First-principles data

Q: What does HSE06, as a correction to r2SCAN+rVV10 give for Ba3SrTe4(100) surface [Pm-3m]?
A: The ionisation potential at the HSE06 level is 4.74 eV and the hybrid-functional (HSE06) electron affinity at the most stable facet is 2.52 eV.

Q: What does HSE06, as a correction to r2SCAN give for Ca2GaTaO6(001) surface [P2_1/c] (against: GaN) (remark: from the mean of two faces 2.0 eV apart; about 1.8 eV more on a face of like energy)?
A: The ionisation potential at the HSE06 level is 6.66 eV and the HSE06 electron affinity is 0.57 eV.

Task: estimate the HSE06, as a correction to r2SCAN+rVV10 result for a (100) slab of stannic oxide (SnO2) [Pnma].
Answer: ionisation potential at the HSE06 level 9.19 eV and hybrid-functional (HSE06) electron affinity at the most stable facet 6.12 eV
In experiments on SnO2 (P42/mnm), the electron affinity is 4.8 eV. In experiments on SnO2 (rutile, P42/mnm), the ionisation energy is 8.5 eV.

Q: What does HSE06, as a correction to r2SCAN give for the (010) surface of Tl2GaCl9 [C2221]?
A: The ionisation potential at the HSE06 level is 9.22 eV and the HSE06 electron affinity is 6.88 eV.

Q: What does HSE06, with the vacuum from r2SCAN+rVV10 give for Cu2HfCl6(0001) surface [R-3]?
A: The ionisation potential at the HSE06 level is 7.03 eV and the hybrid-functional (HSE06) electron affinity at the most stable facet is 3.47 eV.

Q: What does HSE06, as a correction to r2SCAN+rVV10 give for a (001) slab of bismuthyl nitrate (BiO(NO3)) [P2_1/m] (remark: about 1.0 eV more on a face of like energy)?
A: The ionisation potential at the HSE06 level is 7.45 eV and the hybrid-functional (HSE06) electron affinity at the most stable facet is 3.53 eV.

Task: estimate the HSE06, as a correction to r2SCAN+rVV10 result for wolframite-type nickel(II) molybdate(010) surface.
Answer: ionisation potential at the HSE06 level 7.32 eV

Q: What does HSE06, as a correction to r2SCAN+rVV10 give for RuVO2F6(010) surface [Amm2] (remark: the crystal distorts in a learned potential)?
A: The ionisation potential at the HSE06 level is 10.56 eV and the hybrid-functional (HSE06) electron affinity at the most stable facet is 7.97 eV.